| Compound | Symmetry | Case | Theory | Remark | Result | expt. |
|---|---|---|---|---|---|---|
| Hf2ZrSe4Te2 | C2/m | - | optB88-vdW | - | density of states within about 0.2 eV of the Fermi level 0.141 states/eV per atom | - |
| ordered Ga0.5Al1.5O3 | R-3 | (11-20) surface, 4.9 Å film | PBEsol | - | electron affinity 4.0 eV | - |
| manganese diboride | P6/mmm | neutral vacant manganese site, 24-atom cell | revTPSS | - | density of states within about 0.4 eV of the Fermi level 0.284 states/eV per atom; spin polarisation near the Fermi level 19.14 %; net spin moment of the cell 3.663 μB; largest spin moment on one atom 2.407 μB | - |
| ordered Hf0.5Zr3.5CN3 | Pm | - | LDA | - | calculated band gap 0.0 eV | - |
| Na2CaOF2 | P4/mmm | - | PBEsol | - | calculated widest gap near the Fermi level 2.206 eV; calculated gap between filled and empty levels 2.206 eV | - |
| D019 WIr3 | P63/mmc | (0001) surface, 4.4 Å film | r2SCAN | - | work function 5.3 eV | - |
| ordered Ga1.5Al0.5ScP3 | P31m | - | r²SCAN+rVV10 | doubtful: it includes the strain energy of another functional's geometry | formation energy -0.7 eV per atom | - |
| AlP | - | sheet | HSE06 | - | electron affinity 2.6 eV | - |
| Sc4In2Al3GaN10 | Cm | - | SevenNet-l3i5 (machine-learned potential) | - | transverse speed of sound in a polycrystal 4.038 km/s; elastic Debye temperature 609.1 K | - |
| Ga2AlNAs2 | Imm2 | (100) surface, 3.7 Å film | PBEsol | - | surface energy 0.6 J/m² | - |
| stishovite (SiO2) | P42/mnm | (001) surface, 5.4 Å film | r2SCAN | doubtful: it includes the strain energy of another functional's geometry | surface energy 1.1 J/m² | SiO2 (amorphous): mean surface energy 0.259 J/m² (296 K, surface in air, HF solution calorimetry) |
| ordered Ga0.8Al0.2P | R3m | (11-20) surface, 5.8 Å film | LDA | - | electron affinity 5.2 eV | - |
| Heusler Co2MnGa | Fm-3m | (110) surface, 6.1 Å film | PBE | - | calculated band gap 0.0 eV | bulk Co2MnGa (L2_1 full Heusler, Fm-3m): band gap 0 eV (metallic, no gap) |
| HInO2 | Pmn21 | neutral H vacancy, 32-atom cell | HSE06+D3(BJ) | doubtful | calculated widest gap near the Fermi level 2.139 eV | HInO2 (Pmn21): optical gap 3.7 eV (at an unstated temperature, by diffuse reflectance, on a powder) |
| TiSi3C4 | P3m1 | - | PET-OMAD-S+D3(BJ) (machine-learned potential) | - | bulk modulus 202 GPa | - |
| ordered Hf0.5Zr0.5 | P-3m1 | - | PBEsol | - | density of states within about 0.4 eV of the Fermi level 0.967 states/eV per atom; energy of mixing from Zr and Hf in the P6/mmm structure -1.594 meV/atom | - |
| MgBi2TiS6 | R3 | cadmium replacing bismuth (site 2 of 2), 1 in 6 | PBEsol | - | lattice constant a 6.622 Å; lattice constant c 17.12 Å; mean distance from the doped site to its 6 nearest neighbours 2.713 Å; change in volume per atom -2.062 % | - |
| L11 PtCu | R-3m | neutral oxygen interstitial defect, 32-atom cell, Pt-rich | PBE | - | formation energy 1.0 eV | - |
| orthorhombic barium chloride | Pnma | (001) surface, 18.7 Å film | r2SCAN | - | ionization energy 6.9 eV | - |
| VSSe | P3m1 | freestanding sheet, 2 layers | LDA | - | work function 5.2 eV | - |
| baddeleyite-type TaNO | - | sulfur replacing nitrogen, 12.5% S | r2SCAN | - | lattice constant a 5.062 Å; lattice constant b 5.112 Å; lattice constant c 5.324 Å; mean distance from the doped site to its 4 nearest neighbours 2.350 Å; change in volume per atom 5.014 % | - |
| B20 CoSi | P213 | neutral Si vacancy, 32-atom cell | PBEsol | doubtful: the moment doesn't fit the electron count, so bands are partly filled on this k-mesh | calculated gap between filled and empty levels 0.000 eV | - |
| ordered W0.5Mo0.5N | P6_3/mmc | sulfur replacing nitrogen, 1 in 16 | r²SCAN+SOC | - | density of states within about 0.4 eV of the Fermi level 0.416 states/eV per atom | - |
| ordered TiSi0.5Ge0.5 | P2/m | neutral vacant silicon site, 24-atom cell | PBE | - | mean outward shift of the defect site's first shell of neighbours -0.013 Å; largest shift of a host atom 0.045 Å | - |
| ordered BiOI0.25Br0.75 | Pm | - | LDA | doubtful | hole mass (harmonic mean over directions) 1.048 m_e | - |
| CoCuGeSi | Pmn2_1 | (010) surface, 5.6 Å film | LDA | - | work function 5.1 eV | - |
| V2PAsS6 | Cm | - | PBE+D3(BJ) | - | volume 19 Å³ per atom | - |
| ordered Mg0.8Cd0.2O | Immm | (010) surface, 6.5 Å film | LDA | - | ionization energy 5.3 eV | - |
| GaAl4As3Sb2 | Cm | Si substituting for Sb (site 1 of 2), 1 in 6 | PBEsol+D3(BJ) | doubtful | net spin moment of the cell 0.000 μB; largest spin moment on one atom 0.000 μB | - |
| Hf2ZrSe6 | C2/m | freestanding sheet, 2 layers | PBE+D3(BJ) | - | calculated band gap 0.3 eV | - |
| Ag4Te3 | R-3m | - | PBEsol | - | volume 23 Å³ per atom | - |
| Co2PdPt3Ni2 | Amm2 | - | PBEsol | - | calculated band gap 0.0 eV | - |